First-principles data

HSE gives tetragonal AlReGe in I4mm, #107 a calculated band-gap energy of 0.59 eV.
DD-r²SCANH with spin-orbit coupling predicts that rhombohedral CuLaTe₂ in R3̄m, #166 has a calculated band-gap energy of 2.38 eV.
DD-RSH-CAM with spin-orbit coupling gives zinc-blende BeTe a calculated band-gap energy of 2.66 eV. When it is measured, the band gap is 2.8 eV (indirect).
r²SCAN predicts that orthorhombic CoZrH₃ in Cmcm, #63 has a calculated band-gap energy of 0.00 eV.
HSE gives 3R-MoSe₂ a calculated band-gap energy of 1.35 eV. In experiments on MoSe2 (R3m), the optical gap is 1.54 eV (nanostructure, 1 layer, photoluminescence).
HSE predicts that trigonal HgP₂ in P3̄m1, #164 has a calculated band-gap energy of 0.17 eV.
TASK gives AgInSeS in I212121 a calculated band-gap energy of 1.41 eV.
HSE06+D3 gives Lu2CI2 in R-3m a calculated band-gap energy of 0.96 eV.
HSE predicts that monoclinic Ta₂Ca₄O₉ in P2₁/c, #14 has a calculated band-gap energy of 5.64 eV.
r²SCAN predicts that rhombohedral BiPb₂NaO₆ in R3, #146 has a calculated band-gap energy of 1.06 eV.
an optimally tuned hybrid with spin-orbit coupling predicts that zircon-type VLuO₄ in I4₁/amd, #141 has a calculated band-gap energy of 5.11 eV. Experiment gives VLuO4 (I41/amd) a band gap of 3.79 eV (normal-incidence reflectance maximum).
HSE predicts that orthorhombic In₂CaO₄ in Pnma, #62 has a calculated band-gap energy of 3.58 eV. As measured, it has a band gap of 3.2 eV (powder, approximate, RuO2-loaded photocatalyst).
evGW0 gives tetragonal TlSe a calculated band-gap energy of 0.83 eV. Experimentally, TlSe (I4/mcm) has a band gap of 0.74 eV (298 K).
GGA-PBEsol gives cubic BiHg₂La in Fm3̄m, #225 a calculated band-gap energy of 0.00 eV.
HSE gives monoclinic Mg₂Si₅N₈ in Cc, #9 a calculated band-gap energy of 4.69 eV.
HSE predicts that trigonal V₂Sr₄O₉ in P3̄c1, #165 has a calculated band-gap energy of 3.51 eV.